crystal; symmetry; theory; result; expt.
tetragonal Ni₄O₅; I4/m, tetragonal; r²SCAN; magnetic moment 0.00 μB per atom; -
H2O; Cmc21; r²SCAN; volume 10.1 Å³ per atom; volume = 10.72 Å³/atom (diffraction)
LaTiO2N; Imma; r²SCAN; "density 6.33 g/cm³; energy above competing phases 51 meV/atom; cohesive energy 6.75 eV/atom"; -
rhombohedral Rb₃GdI₆; R3, rhombohedral; GGA-PBE; "largest atomic moment 6.91 μB; magnetisation 0.15 T; lead of parallel spins over the best other order 0.0 meV per magnetic atom"; -
tetragonal Fe₂RhSi; P4/nmm, tetragonal; r²SCAN; "density 8.45 g/cm³; energy above competing phases -27 meV/atom; cohesive energy 5.33 eV/atom; states at Fermi level 0.27 per eV per atom"; -
hexagonal Sm₅Bi₃; P6₃/mcm, hexagonal; the Hubbard-I limit (on PBEsol, with multiplets scaled to measurement); "height of the empty 4f level above the Fermi level 0.40 eV; valence of the lanthanide in the Hubbard-I limit 3"; -
CoSb3; Im-3; GGA-PBE; magnetic moment 0.00 μB per atom; -
rhombohedral yttria; R3̄, rhombohedral; r²SCAN; formation energy -3.84 eV per atom; Y2O3 (C): formation enthalpy = -1905.3 kJ/mol, or -3.9494 eV/atom (298 K)
monoclinic HfSnF₆; C2/m, monoclinic; r²SCAN+rVV10; magnetic moment 0.00 μB per atom; -
TlScO2; R-3m; r²SCAN; formation energy -2.55 eV per atom; -
rhombohedral PtSnI₆; R3, rhombohedral; r²SCAN+rVV10; "density 5.91 g/cm³; energy above competing phases 31 meV/atom; cohesive energy 2.58 eV/atom"; -
monoclinic C₂H₂NI; C2/m, monoclinic; r²SCAN+D4; "density 2.91 g/cm³; energy above competing phases 293 meV/atom"; -
Na2FeO4; Fd-3m; r²SCAN; formation energy -1.42 eV per atom; Na2FeO4 (phase not stated): formation enthalpy = -1.55 eV/atom
orthorhombic U₂MnC₃; Immm, orthorhombic; r²SCAN; "density 11.80 g/cm³; energy above competing phases -12 meV/atom; cohesive energy 6.42 eV/atom; states at Fermi level 0.57 per eV per atom"; -
tetragonal chromium vanadate; I4₁md, tetragonal; r²SCAN+U+rVV10; volume 9.7 Å³ per atom; CrVO4 (Cmcm): volume = 11.38 Å³/atom (diffraction)
orthorhombic KBaBiSnTe₅; Cmc2₁, orthorhombic; r²SCAN+rVV10; bulk modulus 24 GPa; -